DFT results

SnGeO4 (Pmn21), +4.5% uniaxial strain along [100], other dimensions held; DFT-PBEsol; hole effective mass (harmonic mean over directions): 1.505 m₀; uniaxial stress (tension positive): 16.14 GPa
barium manganese oxide BaMnO3 (Pm-3m); DFT-PBE; max. atomic spin moment ms: 2.530 μ_B; vs experiment: BaMnO3 (P63/mmc): ordered moment = 1.31 μB (for Mn, 1.7 K, neutron powder diffraction)
potassium strontium lanthanum oxide K2Sr3La2O7 (Immm), under uniaxial strain of +2.4% in the [100] direction; DFT-PBEsol; calculated lowest direct bandgap: 2.398 eV
TlBi intermetallic (Pm-3m), pressurized to 1.5 GPa; DFT (r2SCAN); DOS near EF (about ±0.2 eV): 0.540 states/eV per atom; ⟨vF⟩: 11.87 10⁵ m/s
cubic perovskite YAlO3 (Pm-3m); DFT (LDA); effective mass of electrons: 0.44 m₀
Sr2HfPbO6 (Fm-3m); DFT-PBE; mass per unit volume: 7.318 g/cm³; average nearest-neighbor distance: 2.256 angstrom; a: 8.417 angstrom; average distance from the Pb site to its 6 nearest neighbors: 2.142 angstrom
lithium magnesium manganese oxide LiMg2Mn3O8 (R3m), -3.6% (0001) biaxial strain; CHGNet 0.3.0 (machine-learned potential); energy difference ΔE with respect to the unstrained lattice: 16.38 meV/atom; direction-averaged in-plane stress σip (positive for tension): -7.558 GPa
rock-salt YSe, pressurized to 1 GPa; LDA (VWN); DOS near EF (about ±0.2 eV): 0.489 states/eV per atom; ⟨vF⟩: 8.560 10⁵ m/s
ScTi4TaGa8 (C2/m), -2% uniaxial strain along [001]; PET-MAD-S 1.6 (machine-learned potential); energy difference ΔE with respect to the unstrained lattice: 3.112 meV/atom; uniaxial stress (tension positive): -3.076 GPa
cobalt zirconium nickel silicide CoZrNi2Si4 (Pm); SevenNet-l3i5 (machine-learned potential) (remark: doubtful: it relaxed to a cell whose proportions differ from the given one's by over 8%); B0: 155 GPa
GeTaCSn (Pmm2), pressurized to 10 GPa; DFT-PBE; longest center-to-vertex distance in the Ta coordination polyhedron: 2.045 angstrom; volume change: -8.774 %
bismuth indium oxide BiIn3O6 (R3), biaxially strained by +2% in the (11-20) plane, cell otherwise fixed; DFT-PBEsol; energy difference ΔE with respect to the unstrained lattice: 9.334 meV/atom; direction-averaged in-plane stress σip (positive for tension): 5.704 GPa
ordered K0.5Li0.5Br0.5I0.5 (R3m), pressurized to 1.5 GPa; GLLB-SC (remark: doubtful); hole effective mass (harmonic mean over directions): 0.949 m₀
HfSnS4 (Imma); DFT-PBE; calculated lowest direct bandgap: 0.333 eV
ZrReS2Te2 (P-6m2); PBE+D3(BJ); mass per unit volume: 7.404 g/cm³; average nearest-neighbor distance: 2.636 angstrom; a: 3.538 angstrom; c-axis lattice parameter: 12.35 angstrom; average distance from the Zr site to its 6 nearest neighbors: 2.579 angstrom
scandium aluminum oxide ScAlO3 (R32), ordered, space group R32, 75% unlike pairs; DFT-PBEsol; atomic volume: 10.0 Å3/atom; vs experiment: ScAlO3 (Pnma): volume = 9.30 Å³/atom (diffraction)